{"formula": "w-AlN", "case": "+1% equibiaxial strain in (0001)", "xc": "GW (G0W0@PBE)", "calculated band gap [eV]": 5.66, "measured": "unstrained AlN (P63mc): band gap = 6.0 eV (direct)"}
{"formula": "GaAlPSb", "sg": "#25", "case": "ε_[010] = -2.4%, uniaxial", "xc": "PET-OMat-S (machine-learned potential)", "volume [Å³ per atom]": 24.9}
{"formula": "PtCuAl2", "sg": "#10", "xc": "PET-OMAD-S (machine-learned potential)", "formation energy [eV per atom]": -0.50}
{"formula": "B2NAs", "sg": "#115", "case": "ε_[110] = +3%, uniaxial", "xc": "DFT-PBEsol", "remark": "without LO-TO splitting", "highest zone-center phonon [cm⁻¹]": 819}
{"formula": "rocksalt InTe", "case": "-3% equibiaxial strain in (111), other strain components zero", "xc": "DFT-PBEsol", "mean distance to the nearest neighbour [Å]": 3.018, "shortest distance from In to its first shell of neighbours [Å]": 3.018, "longest distance from In to its first shell of neighbours [Å]": 3.018}
{"formula": "GaAlP2", "sg": "#115", "case": "-2% equibiaxial strain in (001)", "xc": "DFT-PBEsol", "electron effective mass [electron masses]": 0.43}
{"formula": "BaMg2Sb2", "sg": "#164", "case": "using the BaMg2Bi2 cell parameters", "xc": "HSE06@PBE", "calculated band gap [eV]": 1.40}
{"formula": "VZrC2", "sg": "#166", "xc": "DFT-PBE", "density of states within about 0.2 eV of the Fermi level [states/eV per atom]": 0.458, "mean Fermi velocity [10⁵ m/s]": 3.916}
{"formula": "D022 TiAl3", "sg": "#139", "xc": "DFT (r2SCAN)", "density of states within about 0.2 eV of the Fermi level [states/eV per atom]": 0.404, "mean Fermi velocity [10⁵ m/s]": 4.993}
{"formula": "rocksalt ScAs", "case": "+1.2% equibiaxial strain in (001)", "xc": "DFT-PBEsol", "resistivity times mean free path, ρλ (along c) [10⁻¹⁶ Ω m²]": 38.12, "energy relative to the unstrained cell [meV/atom]": 4.016, "mean in-plane stress, positive in tension [GPa]": 2.638}
{"formula": "CdGeN2", "sg": "#166", "xc": "DFT-PBEsol", "elastic constant C13 [GPa]": 98.78, "elastic constant C33 [GPa]": 359.9, "elastic constant C44 [GPa]": 46.39, "Poisson's ratio (Hill average)": 0.309, "longitudinal speed of sound in a polycrystal [km/s]": 6.090, "transverse speed of sound in a polycrystal [km/s]": 3.200}
{"formula": "antifluorite Li2Te", "case": "ε_[111] = -1.2%, uniaxial", "xc": "mBJ", "calculated band gap [eV]": 3.27}
{"formula": "B2AlPSb2", "sg": "#119", "xc": "DFT-PBEsol", "remark": "without LO-TO splitting", "highest zone-center phonon [cm⁻¹]": 597}
{"formula": "LaCu2", "sg": "#191", "case": "under 10 GPa pressure", "xc": "DFT (r2SCAN)", "resistivity times mean free path, ρλ (in the basal plane) [10⁻¹⁶ Ω m²]": 9.457, "resistivity times mean free path, ρλ (along c) [10⁻¹⁶ Ω m²]": 13.59}
{"formula": "Ba", "sg": "#229", "xc": "DFT (r2SCAN)", "electron-phonon coupling constant λ": 0.220, "electrons' mean free path at 300 K [nm]": 14.08}
{"formula": "VTiSi4", "sg": "#22", "xc": "PET-OMat-S (machine-learned potential)", "remark": "without LO-TO splitting", "highest zone-center phonon [cm⁻¹]": 455}
{"formula": "TiO", "sg": "#194", "xc": "PET-OMAD-S (machine-learned potential)", "elastic constant C44 [GPa]": 191.9, "Poisson's ratio (Hill average)": 0.200, "longitudinal speed of sound in a polycrystal [km/s]": 9.076, "transverse speed of sound in a polycrystal [km/s]": 5.556, "elastic Debye temperature [K]": 868.2, "measured": "TiO (phase not stated): Debye temperature = 410 K"}
{"formula": "hcp Zr", "case": "under 1.5 GPa pressure", "xc": "PET-OMAD-S (machine-learned potential)", "elastic constant C44 [GPa]": 25.11, "Poisson's ratio (Hill average)": 0.360, "longitudinal speed of sound in a polycrystal [km/s]": 4.357, "transverse speed of sound in a polycrystal [km/s]": 2.036, "elastic Debye temperature [K]": 243.3, "measured": "Zr (P63/mmc) at ambient pressure: longitudinal speed of sound = 4.648 km/s, transverse speed of sound = 2.25 km/s (polycrystal, 293 K), Debye temperature = 291 K (low-temperature value); Zr (hexagonal, P63/mmc) at ambient pressure: C44 = 33.4 GPa (single crystal, 298 K); Zr (α (hcp), P63/mmc) at ambient pressure: Poisson's ratio = 0.35 (298 K)"}
{"formula": "K2NiF4-type Cs2CdCl4", "sg": "I4/mmm", "xc": "vdW-DF2", "formation energy [eV per atom]": -2.03, "measured": "formation enthalpy = -1326 kJ/mol, or -1.963 eV/atom (powder, 298.1 K, solution calorimetry)"}
{"formula": "BaAlSi", "sg": "#187", "xc": "DFT-PBEsol", "elastic constant C13 [GPa]": 23.70, "elastic constant C33 [GPa]": 74.96, "elastic constant C44 [GPa]": 38.68, "Drude plasma energy (mean over directions) [eV]": 3.438, "Drude plasma energy (in the basal plane) [eV]": 3.868, "Drude plasma energy (along c) [eV]": 2.353}
{"formula": "B2 CoAl", "sg": "Pm-3m", "case": "+1.5% uniaxial strain along [110]", "xc": "DFT-PBE", "lowest optical phonon at the zone centre (negative if imaginary) [cm⁻¹]": 314.5}
{"formula": "B3N2P", "sg": "#119", "xc": "DFT-PBE", "elastic constant C33 [GPa]": 556.3, "elastic constant C44 [GPa]": 283.6, "Poisson's ratio (Hill average)": 0.140, "Vickers hardness (empirical estimate) [GPa]": 37.48, "longitudinal speed of sound in a polycrystal [km/s]": 13.45, "transverse speed of sound in a polycrystal [km/s]": 8.706}
{"formula": "cubic perovskite CsCaF3", "sg": "Pm-3m", "xc": "DFT-PBEsol", "bulk modulus [GPa]": 54, "measured": "bulk modulus = 50.9 GPa (from measured elastic constants)"}
{"formula": "A15 Ta3Sn", "xc": "DFT-PBE", "volume [Å³ per atom]": 18.8, "measured": "volume = 18.36 Å³/atom (diffraction)"}